Simulation summary

With PET-MAD-S 1.6 (machine-learned potential), we obtain for YRh₂Bi₂ (space group Pmmn) a volume of 22.5 Å³/atom.

With DFT (PBEsol), we obtain for Sr₂CoTcO₆ (space group I4/m) (remark: not the ground state) a volume of 11.7 Å³/atom.

With r2SCAN-L, we obtain for MnFe4 (space group I4/mmm) a volume of 11.2 Å³/atom.

Calculations on Cd₂OS (space group Cm) with DFT (PBEsol) yield a volume of 19.8 Å³/atom.

With DFT (PBEsol), we obtain for La₂Pd₆P (space group R3̄m) a volume of 18.0 Å³/atom.

Calculations on Zr₆CN₂ (space group P3̄1m) with MACE-MPA-0 (machine-learned potential) yield a volume of 16.6 Å³/atom.

Calculations on NbMnRu₂ (space group C2/m) with SevenNet-l3i5 (machine-learned potential) yield a volume of 14.9 Å³/atom.

Calculations on Pd4AgAu2 (space group C2/c) with r2SCAN meta-GGA yield a volume of 16.0 Å³/atom.

Calculations on Pb2TeSe (space group Pmmm) with HSE06 hybrid DFT yield a volume of 32.0 Å³/atom.

With MS1, we obtain for Fr2Cs2CuBr3 (space group Cmmm) a volume of 52.1 Å³/atom.

With r2SCAN meta-GGA, we obtain for Co₃Ni₂ (space group R3̄m) a volume of 10.7 Å³/atom.

With SevenNet-0 (machine-learned potential), we obtain for TiIrCo₄ (space group F4̄3m) a volume of 12.1 Å³/atom.

With SevenNet-l3i5 (machine-learned potential), we obtain for PdPt₇Sn (space group Imm2) a volume of 16.2 Å³/atom.

Calculations on Al₂Te₅ (space group I4/m) with DFT-LDA yield a volume of 29.3 Å³/atom.

With r2SCAN meta-GGA, we obtain for In₆Al₃GaP₁₀ (space group Pm) a volume of 23.5 Å³/atom.

With PET-MAD-S 1.6+D3(BJ) (machine-learned potential), we obtain for CuHg₂BS₄ (space group C2) a volume of 18.9 Å³/atom.

Calculations on CrB-type vanadium monoboride with DFT (PBEsol) yield a volume of 8.9 Å³/atom. In the lab, it shows a volume of 9.43 Å³/atom (diffraction).

With MACE-MPA-0 (machine-learned potential), we obtain for LaAgSb₂ (space group P4/nmm) a volume of 27.1 Å³/atom.

Calculations on dihafnium nitride (space group Pnnm) with PET-OMat-S (machine-learned potential) (remark: doubtful: it relaxed to a cell whose proportions differ from the given one's by over 8%) yield a volume of 15.5 Å³/atom.

Calculations on PtAg3 (space group Pm-3m) with r2SCAN meta-GGA yield a volume of 16.6 Å³/atom.

Calculations on VCrIrSi (space group F4̄3m) with PET-OMat-S (machine-learned potential) yield a volume of 12.7 Å³/atom.

Calculations on disodium oxide (space group P4₂/mnm) with HSE06 hybrid DFT yield a volume of 16.5 Å³/atom. As measured, Na2O (Fm-3m) has a volume of 14.25 Å³/atom (diffraction).

With DFT (PBEsol), we obtain for Ti₂NiAl₃ (space group P6₃/mmc) a volume of 14.6 Å³/atom.

With DFT-LDA, we obtain for NiCu₂Sn₄ (space group C2/m) a volume of 18.1 Å³/atom.

Calculations on IrPdCoNiSi₂ (space group Pmm2) with DFT (PBEsol) yield a volume of 12.2 Å³/atom.

Calculations on Hf₂Au₈Zn (space group Immm) with r2SCAN meta-GGA yield a volume of 18.0 Å³/atom.

With SevenNet-l3i5 (machine-learned potential), we obtain for Sb₄As₂Se₂S (space group C2/m) (remark: doubtful: it relaxed to a cell whose proportions differ from the given one's by over 8%) a volume of 29.0 Å³/atom.

Calculations on Ni7Al3 (space group C2/m) with MACE-MPA-0 (machine-learned potential) yield a volume of 11.4 Å³/atom.

Calculations on Na2CdSiS4 (space group I-42m) with AM05 yield a volume of 20.7 Å³/atom.

With EAM (force field), we obtain for CoPt₂Cu₂ (space group R3m) a volume of 12.6 Å³/atom.

Calculations on ZnCP2 (space group I-42d) with r2SCAN meta-GGA yield a volume of 24.0 Å³/atom.

With rVV10, we obtain for Hf₂ZrS₄Te₂ (space group C2/m) a volume of 26.4 Å³/atom.